First-principles data

Calculations on AlTlCs<sub>2</sub>F<sub>6</sub> (Fm-3m) with DFT (r2SCAN) yield an elastic tensor component C<sub>11</sub> of 75.7 GPa, an elastic tensor component C<sub>12</sub> of 26.9 GPa and an elastic tensor component C<sub>44</sub> of 13.9 GPa. With r²SCAN+U, we obtain for trititanium pentaoxide (P2/c) an electron effective mass m* of 5.20 mₑ. With DFT (r2SCAN), we obtain for Pt<sub>2</sub>IrV<sub>3</sub> (Imma) (remark: metallic, and in good metals electrons carry most of the heat) a B/G ratio of 1.64, a longitudinal wave velocity of 5.44 km/s, a sound velocity v<sub>T</sub> (shear mode) of 3.16 km/s, an average sound velocity of 3.50 km/s, a θ<sub>Debye</sub> of 433 K and a κ<sub>ph</sub>,min of 1.1 W/(m K). Calculations on MnSrN<sub>2</sub> (P2<sub>1</sub>/c) with DFT (r2SCAN) yield a linear pressure coefficient of E<sub>g</sub> of 35.0 meV/GPa, a theoretical bandgap volume deformation potential α<sub>V</sub> of -3.11 eV, a theoretical direct band gap deformation potential ∂E<sub>g</sub>,dir/∂ln V of 1.12 eV, a slope of ln(magnetic moment) vs. ln(volume) of 0.92 and a bulk modulus (K) of 88.9 GPa. Calculations on Pd<sub>5</sub>As (C2/m) with DFT (r2SCAN) yield a volume per atom of 15.1 Å3/atom. When Pd5As (C2) is measured, the volume is 14.81 Å³/atom (diffraction). With DFT (r2SCAN), we obtain for ordered Hf<sub>0.5</sub>Zr<sub>0.5</sub>Co (P4/mmm) a reflectance at 450 nm of 49 %, a reflectance at 550 nm of 44 %, a reflectance at 633 nm of 44 % and a reflectance at 650 nm of 44 %. With r²SCAN+U, we obtain for VTaMnO<sub>6</sub> (P-31c) a 2p orbital population per O atom (occupied states) of 4.9 and a normalized first moment of the occupied O 2p projected density of states about the VBM of -3.47 eV. Calculations on BiCu2InSe4 (I-42m) with hybrid DFT (HSE06) yield a theoretical min. direct gap of 1.66 eV, a theoretical SOC-corrected band gap of 0.81 eV and a theoretical lowest direct energy gap with spin–orbit effects of 1.24 eV. Calculations on Co<sub>2</sub>CaSiC (Cmcm) with DFT (r2SCAN) yield a real relative permittivity (n² − k²) at 633 nm of 7.3 and a dielectric loss factor ε″ at 633 nm wavelength of 19. With r²SCAN+U, we obtain for TlPuVO6 (C2) a magnitude of m<sub>s</sub>(Pu) with SOC of 1.54 μB and a net μ<sub>spin</sub> (SOC) of 1.88 μB per formula unit. With DFT (r2SCAN), we obtain for Nb<sub>2</sub>PaRbO<sub>8</sub> (P-3m1) a 4p orbital population per Rb atom (occupied states) of 6.0, a normalized first moment of the occupied Rb 4p projected density of states about the VBM of -8.22 eV, a 6d orbital population per Pa atom (occupied states) of 1.6, a normalized first moment of the occupied Pa 6d projected density of states about the VBM of -2.82 eV, a 5f orbital population per Pa atom (occupied states) of 1.4 and a normalized first moment of the occupied Pa 5f projected density of states about the VBM of -1.77 eV. With r²SCAN+rVV10, we obtain for C<sub>9</sub>H<sub>5</sub>N<sub>2</sub>NiS<sub>2</sub> (C2/c) a ⟨V<sub>Bader</sub>⟩(Ni) of 12.4 Å3, a ⟨V<sub>Bader</sub>⟩(C) of 10.5 Å3, a ⟨V<sub>Bader</sub>⟩(N) of 22.7 Å3, a ⟨V<sub>Bader</sub>⟩(H) of 6.1 Å3 and a ⟨V<sub>Bader</sub>⟩(S) of 27.8 Å3. Calculations on SnAu<sub>4</sub>La<sub>2</sub>Ge<sub>3</sub> (P-4m2) with DFT (r2SCAN) yield an E<sub>f</sub> of -0.64 eV/atom. Calculations on Ag<sub>2</sub>Pt<sub>3</sub> (I4/mmm) with DFT (r2SCAN) yield a DOS(E<sub>F</sub>) (with SOC) of 1.10 per eV per atom. Calculations on Ga<sub>5</sub>PtY<sub>3</sub> (P-62m) with DFT (r2SCAN) yield a g(E<sub>F</sub>) of 0.23 per eV per atom. With r²SCAN+rVV10, we obtain for UPb<sub>3</sub>S<sub>6</sub> (P2<sub>1</sub>/c) an E<sub>f</sub> of -0.90 eV/atom.